Simulation summary

PBEsol run on CdMnSeTe (space group #8), -1.5% uniaxial strain parallel to [100] finished: magnetic moment = 0.00 μB/atom
PBE run on cubic spinel trimanganese tetroxide finished: magnetic moment = 0.42 μB/atom [expt.: Mn3O4 (spinel): saturation moment per atom = 0.264 μB (4 K)]
LAK run on sarcopside-type Ni3P2O8, +1% uniaxial strain parallel to [010] finished: magnetic moment = 0.46 μB/atom
PBE+U run on TlFeSi2O6 (space group #21) finished: magnetic moment = 0.00 μB/atom
PBEsol+U run on SnGeRhVTe6, sheet, +2.4% biaxial strain in its plane finished: magnetic moment = 0.20 μB/atom
r2SCAN run on TaWCrN3 (space group P3m1) finished: magnetic moment = 0.35 μB/atom
LAK run on Hf3VCN3 (space group #38), +3% shear deformation between [010] and [001] finished: magnetic moment = 0.25 μB/atom
WC run on AuMnP (space group #189) finished: magnetic moment = 1.14 μB/atom
PBE run on ZrTa2VN4 (space group #65), pressure: 3 GPa (remark: doubtful) finished: magnetic moment = 0.04 μB/atom
PBE run on Heusler Co2MnGa finished: magnetic moment = 1.02 μB/atom [expt.: saturation moment per atom = 1 μB (L21 full Heusler, single crystal, SQUID magnetometry)]
rev-vdW-DF2 run on Mn2SbCl (space group #99) finished: magnetic moment = 0.00 μB/atom
AM05 run on MnFe2Ni9 (space group #123) finished: magnetic moment = 1.19 μB/atom